1. silver scandium selenide AgScSe2 (P-3m1, trigonal): r2SCAN bulk modulus K 69 GPa
2. thallium niobium vanadium chloride Tl2Nb6VCl18 (R-3, rhombohedral): r²SCAN+U bulk modulus K 32 GPa
3. Al2VS4 (C2/m): r2SCAN bulk modulus K 83 GPa
4. intermetallic TaCoAl2 (P4/mmm, tetragonal): r2SCAN bulk modulus K 170 GPa
5. intermetallic YPdPtIn (P63mc, hexagonal): r2SCAN bulk modulus K 122 GPa
6. magnesium manganese oxide Mg2Mn3O7 (P-1, triclinic): r²SCAN+U bulk modulus K 141 GPa
7. silver gold telluride Ag2AuTe5 (C2/m, monoclinic): r²SCAN+rVV10 bulk modulus K 62 GPa
8. barium silver tin selenide BaAg2SnSe4 (I222, orthorhombic): r²SCAN+rVV10 bulk modulus K 37 GPa
9. calcium lanthanum germanide Ca3LaGe2 (Pmc21, orthorhombic): r2SCAN bulk modulus K 42 GPa
10. intermetallic CaY5 (Amm2, orthorhombic): r2SCAN bulk modulus K 36 GPa
11. ZnTiF6 (zinc hexafluorotitanate) (R-3, rhombohedral): r2SCAN bulk modulus K 20 GPa
12. Ge5Te4Se (I4/mmm, tetragonal): r²SCAN+rVV10 bulk modulus K 54 GPa; vs measured: Ge5Te4Se (alloy, R3m): bulk modulus = 45 GPa (synchrotron powder XRD in a diamond anvil cell)
13. calcium scandium sulfide CaSc2S4 (Cmcm, orthorhombic): r2SCAN bulk modulus K 78 GPa
14. Re2Cs3SF10 (I4/mmm, tetragonal): r2SCAN bulk modulus K 18 GPa
15. scandium tantalum niobium carbide ScTa2NbC4 (P2/m, monoclinic): r2SCAN bulk modulus K 287 GPa
16. magnesium nickel rhodium oxide Mg2Ni2RhO6 (C2/m, monoclinic): r²SCAN+U bulk modulus K 153 GPa
17. lanthanum cobalt ruthenium silicide La4CoRu3Si4 (P-4m2, tetragonal): r2SCAN bulk modulus K 66 GPa
18. intermetallic Mg2Ni2Zn (Immm, orthorhombic): r2SCAN bulk modulus K 94 GPa
19. palladium gallium arsenide Pd8GaAs2 (Immm, orthorhombic): r2SCAN bulk modulus K 155 GPa
20. intermetallic Ba2SrCaPd (P4/mmm, tetragonal): r2SCAN bulk modulus K 18 GPa
21. intermetallic Ca2LaPt2 (P21/m, monoclinic): r2SCAN bulk modulus K 54 GPa
22. SrMnO4 (strontium manganate(VI)) (P21/c, monoclinic): r²SCAN+U bulk modulus K 60 GPa
23. intermetallic La4Ag3Ga (P4/mmm, tetragonal): r2SCAN bulk modulus K 54 GPa
24. intermetallic Y3NiAl5 (P-62m, hexagonal): r2SCAN bulk modulus K 87 GPa
25. CaScB2O6 (R-3, rhombohedral): r2SCAN bulk modulus K 111 GPa
26. Co4Al (I4/m): r2SCAN bulk modulus K 183 GPa
27. zirconium platinum silicide Zr2PtSi2 (Immm, orthorhombic): r2SCAN bulk modulus K 175 GPa
28. Ba4AsP2 (I-42d, tetragonal): r²SCAN+rVV10 bulk modulus K 36 GPa
29. Sc2W3O12 (scandium tungstate) (P2/c, monoclinic): r2SCAN bulk modulus K 132 GPa
30. RhPTe (P213, cubic): r2SCAN bulk modulus K 141 GPa
31. V6RhSi (Pm-3): r2SCAN bulk modulus K 218 GPa
32. intermetallic ZrFe6Sn6 (P6/mmm, hexagonal): r2SCAN bulk modulus K 114 GPa